Computed values

K3NbSe4 [#217] by HSE06 -> mean atomic volume 33.2 Å³/atom
CrPd2Zn [#69] by HSE06 -> DOS near EF (about ±0.4 eV) 0.296 states/eV per atom, highest spin moment of any atom 3.878 μB
Hf2CSn MAX phase, +4.5% [1-100]/[0001] shear strain by r2SCAN -> DOS near EF (about ±0.2 eV) 0.359 states/eV per atom, energy relative to the unstrained structure 11.59 meV atom⁻¹, σ_shear 4.611 GPa
Ti2Al [#194] by r2SCAN -> mean atomic volume 16.5 Å³/atom
TiWMo2Si8 [#123] by HSE06 -> elastic stiffness constant C33 460.0 GPa, elastic stiffness constant C44 213.0 GPa, Poisson's ratio (Voigt–Reuss–Hill average) 0.174, longitudinal wave speed cL in a polycrystal 8.116 km/s, transverse elastic wave velocity in the polycrystal 5.098 km/s, Debye temperature ΘD from the average sound velocity 703.2 K
Cd3HgSTe3 [Pm] by PET-OMat-S (machine-learned potential) -> lowest zone-centre optic mode frequency (negative when imaginary) 20.31 cm^-1
YPd [Cmcm] by vdW-DF -> calculated VBM–CBM gap 0.00 eV
Ga2Al3PSb4 [#160] by PBEsol (remark: doubtful: the gap is so narrow that the bands may be crossed or inverted) -> calculated Eg^dir 0.017 eV
MgRhPtAl [#216] by rVV10 -> mean atomic volume 14.8 Å³/atom
Hf3ZrMo6Cr2 [#160] by HSE06 -> DOS near EF (about ±0.4 eV) 0.447 states/eV per atom
FrAg3S2 [#164] by r2SCAN -> calculated VBM–CBM gap 2.38 eV
CdZn3S3Te [#8], uniaxial strain ∥ [100]: +3% by revPBE0 -> calculated VBM–CBM gap 1.78 eV
NaReCl6 [#148] by r2SCAN -> lowest zone-centre optic mode frequency (negative when imaginary) 58.57 cm^-1
Au2Cu3In [#187], same cell size and shape as Au2Ag3In by r2SCAN (remark: doubtful: a control may not isolate what it is meant to, or may not be quite as described) -> DOS near EF (about ±0.2 eV) 0.302 states/eV per atom, free-carrier plasma energy averaged over all directions 7.200 eV, ħω_p,ab 7.713 eV, bare c-axis plasma frequency ωp,c 6.044 eV, (ρλ)_avg over directions 10.47 10⁻¹⁶ Ω m², ab-plane ρ × λ 9.046 10⁻¹⁶ Ω m²
Ca2FeWO6 [#225] by PET-OMat-S (machine-learned potential) -> mean atomic volume 12.2 Å³/atom
K3F2Cl [#164] by PET-MAD-S 1.6 (machine-learned potential) -> bulk modulus B0 28 GPa
AgInS2 [P3m1], on the lattice of AgInSe2 by r2SCAN+SOC -> Fermi-surface average of vF 2.509 10⁵ m/s
gray tin (tin), +1% biaxial strain parallel to (110) by HSE06 (remark: without LO-TO splitting) -> highest-frequency Γ mode without LO–TO splitting 192 cm^-1; vs measured: Sn (alpha (diamond cubic), Fd-3m): highest zone-centre phonon = 196.7 cm⁻¹ (film, 300 K, Raman mapping)
rock-salt magnesium selenide, uniaxial strain ∥ [001]: +1.2% by r2SCAN -> calculated Eg^dir 3.346 eV; vs measured: unstrained MgSe (zinc blende, F-43m): band gap = 4.05 eV (300 K)
SrCu2Al [R-3m] by HSE06 -> mean atomic volume 21.7 Å³/atom
YTeI [#129] by PBEsol -> mean atomic volume 30.4 Å³/atom
2H-vanadium disulfide by r2SCAN+D3(BJ) (remark: without LO-TO splitting) -> highest-frequency Γ mode without LO–TO splitting 445 cm^-1; vs measured: VS2 (P-3m1): highest zone-centre phonon = 390 cm⁻¹ (powder, 5 K, far-infrared absorption in a CsI pellet)
GaAlAsN [#26] by r2SCAN -> calculated VBM–CBM gap 0.32 eV
YRu2Ga2C [#123] by r2SCAN -> formation energy -0.49 eV atom⁻¹